formula	symmetry	system	functional	remark	result	lab value
V6MoRu	P4/mmm	Mn_V (site 1 of 3), 1/24 substitution	r2SCAN	-	length of lattice vector a 4.222 Å; unit cell dimension c 5.995 Å; average distance from the dopant site to its 8 nearest neighbors 2.555 Å; change in average atomic volume -0.608 %	-
Cs2NpBr6	Fm-3m	-	PBEsol	-	length of lattice vector a 10.96 Å	a = 11.082 Å (diffraction)
In3Ga3Al2As8	R3m	-	r2SCAN	-	length of lattice vector a 4.124 Å; unit cell dimension c 81.13 Å	-
L10 NiFe	-	-	PBEsol	-	length of lattice vector a 2.476 Å; unit cell dimension c 3.542 Å; ρ 8.757 g cm⁻³; ⟨dNN⟩ 2.476 Å; shortest nearest-neighbor distance 2.476 Å	a = 2.533, c = 3.582 Å (tetrataenite, X-ray diffraction); NiFe (tetrataenite, P4/mmm): density = 8.28 g/cm³
V5Co	Cmmm	-	r2SCAN	-	length of lattice vector a 2.945 Å; cell length b 12.33 Å; unit cell dimension c 4.149 Å	-
pseudolyonsite (copper(II) orthovanadate)	-	S_O (site 1 of 4), 1/16 substitution	r2SCAN	not the ground state	length of lattice vector a 6.278 Å; cell length b 8.206 Å; unit cell dimension c 6.467 Å; average distance from the dopant site to its 3 nearest neighbors 2.197 Å; change in average atomic volume 4.695 %	-
NbW3Mo2C3	P3m1	-	r2SCAN	-	length of lattice vector a 3.071 Å; unit cell dimension c 14.03 Å	-
CoNiAl6	P-6m2	Fe_Ni, 1/4 substitution	r2SCAN	-	length of lattice vector a 4.127 Å; unit cell dimension c 7.506 Å; average distance from the dopant site to its 11 nearest neighbors 2.561 Å; change in average atomic volume -0.284 %	-
Sn3PtS5Te3	Cm	In_Sn (site 1 of 3), 1/6 substitution	rVV10	-	length of lattice vector a 25.05 Å; cell length b 3.821 Å; unit cell dimension c 6.733 Å; average distance from the dopant site to its 6 nearest neighbors 2.833 Å; change in average atomic volume -0.250 %	-
ordered Sc2S2.5Se0.5	C2/m	Ca_Sc (next to 5 S and 1 Se), dopant: Ca, 6.25%	PBEsol	-	length of lattice vector a 16.12 Å; cell length b 3.709 Å; unit cell dimension c 7.520 Å; average distance from the dopant site to its 6 nearest neighbors 2.779 Å; change in average atomic volume 0.245 %	-
Ti2Pd9Al	P4/mmm	Zn substituting for Al, 1 in 4	r2SCAN	-	length of lattice vector a 3.891 Å; unit cell dimension c 11.64 Å; average distance from the dopant site to its 12 nearest neighbors 2.767 Å; change in average atomic volume 0.085 %	-
rhombohedral graphite (carbon)	-	-	r2SCAN+rVV10	-	length of lattice vector a 2.455 Å; unit cell dimension c 10.06 Å	a = 2.46, c = 10.061 Å (rhombohedral graphite, hexagonal axes, X-ray diffraction)
MnAl (manganese aluminum)	Pm-3m	Cu_Mn, 1/16 substitution	r2SCAN	-	length of lattice vector a 3.024 Å; average distance from the dopant site to its 8 nearest neighbors 2.595 Å; change in average atomic volume -0.670 %	-
Sc5RuNi2	I4/mcm	-	r2SCAN	-	length of lattice vector a 6.515 Å; unit cell dimension c 13.89 Å	-
ZrNi6Ge6	P-31m	Al substituting for Ge (site 2 of 3), 1 in 18	r2SCAN	-	length of lattice vector a 5.065 Å; unit cell dimension c 7.765 Å; average distance from the dopant site to its 6 nearest neighbors 2.462 Å; change in average atomic volume -0.106 %	-
Hf4CuZn	P4/mcc	-	r2SCAN	-	length of lattice vector a 6.799 Å; unit cell dimension c 4.880 Å	-
BaPtP2	P2/m	Cu_Pt, 1/8 substitution	r2SCAN	-	length of lattice vector a 4.628 Å; cell length b 3.917 Å; unit cell dimension c 5.235 Å; average distance from the dopant site to its 4 nearest neighbors 2.364 Å; change in average atomic volume 0.112 %	-
FrCdCl3	Pm-3m	In_Cd, 1/8 substitution	r2SCAN	-	length of lattice vector a 5.302 Å; average distance from the dopant site to its 6 nearest neighbors 2.641 Å; change in average atomic volume 0.983 %	-
chalcopyrite zinc silicon diphosphide	-	Mg_Zn, 1/8 substitution	r2SCAN	-	length of lattice vector a 5.409 Å; unit cell dimension c 10.45 Å; average distance from the dopant site to its 4 nearest neighbors 2.464 Å; change in average atomic volume 1.291 %	-
Mg3Zr2	R-3m	-	r2SCAN	-	length of lattice vector a 3.226 Å; unit cell dimension c 38.85 Å; ρ 3.635 g cm⁻³; ⟨dNN⟩ 3.147 Å; shortest nearest-neighbor distance 3.075 Å	-
Mg3ZrCu8	P3m1	Zn substituting for Cu (site 1 of 4), 1 in 24	r2SCAN	-	length of lattice vector a 4.955 Å; unit cell dimension c 8.032 Å; average distance from the dopant site to its 6 nearest neighbors 2.490 Å; change in average atomic volume 0.432 %	-
Ti3Ga2O	P4132	Hg_Ga, 1/8 substitution	r2SCAN	-	length of lattice vector a 6.861 Å; average distance from the dopant site to its 12 nearest neighbors 2.827 Å; change in average atomic volume 1.647 %	-
TiIrP	P31m	C_P (9-fold site), 1/9 substitution	r2SCAN	-	length of lattice vector a 6.171 Å; unit cell dimension c 3.822 Å; average distance from the dopant site to its 9 nearest neighbors 2.497 Å; change in average atomic volume 0.177 %	-
Y4AsSe3	I4/mmm	La_Y (next to 2 As and 4 Se), 1/16 substitution	r2SCAN	-	length of lattice vector a 5.793 Å; unit cell dimension c 11.63 Å; average distance from the dopant site to its 6 nearest neighbors 2.974 Å; change in average atomic volume 1.254 %	-
Al7P3As3Sb	Imm2	-	r2SCAN	-	length of lattice vector a 4.004 Å; cell length b 4.004 Å; unit cell dimension c 39.62 Å	-
LaVOSe2	C2/m	Mn_V (12-fold site), 1/6 substitution	r2SCAN	-	length of lattice vector a 11.70 Å; cell length b 3.905 Å; unit cell dimension c 8.495 Å; average distance from the dopant site to its 2 nearest neighbors 1.946 Å; change in average atomic volume 0.056 %	-
ScPS4	-	Ti substituting for Sc in a sheet, 1 in 6	HSE06	-	length of lattice vector a 6.219 Å; cell length b 6.513 Å; thickness between the outermost atoms 4.884 Å; average distance from the dopant site to its 7 nearest neighbors 2.612 Å; per-atom area change ΔA/A0 -0.689 %	-
TiMn2Sb	Fm-3m	Ge_Sb, 1/8 substitution	PBEsol	-	length of lattice vector a 5.973 Å; average distance from the dopant site to its 8 nearest neighbors 2.532 Å; change in average atomic volume -1.112 %	-
Ag2CdSiSe2Te2	C2	Zn substituting for Ag, 25% Zn	r2SCAN	-	length of lattice vector a 13.31 Å; cell length b 6.202 Å; unit cell dimension c 6.171 Å; average distance from the dopant site to its 4 nearest neighbors 2.589 Å; change in average atomic volume 0.070 %	-
A15 V3Pd	-	Fe_Pd, dopant: Fe, 25%	r2SCAN	-	length of lattice vector a 4.741 Å; average distance from the dopant site to its 12 nearest neighbors 2.576 Å; change in average atomic volume -2.503 %	-
SrCuIn3	I4mm	Fe_Cu, 1/5 substitution	PBEsol	-	length of lattice vector a 4.575 Å; unit cell dimension c 11.61 Å; average distance from the dopant site to its 5 nearest neighbors 2.603 Å; change in average atomic volume 0.474 %	-
CaWO4	I41/a	-	HSE06	-	length of lattice vector a 5.262 Å; unit cell dimension c 11.41 Å	a = 5.26, c = 11.35 Å (scheelite)